First-principles data

r²SCAN gives Ti2Pd4In3 (space group C2/m) a spontaneous magnetization of 0.076 T and a Fermi-level spin polarization of 16 %.
r²SCAN gives rhombohedral Y2Ni7 (space group R-3m) a spontaneous magnetization of 0.16 T and a Fermi-level spin polarization of -41 %. Measurements on Y2Ni7 (R-3m) find a net moment of 0.0622 μB/atom.
r²SCAN gives orthorhombic Li2ZnNpF8 (space group Cmmm) a spontaneous magnetization of 0.24 T.
r²SCAN gives NaCu2(SeO4)2(OH)2 (space group C2/m) a spontaneous magnetization of 0.060 T.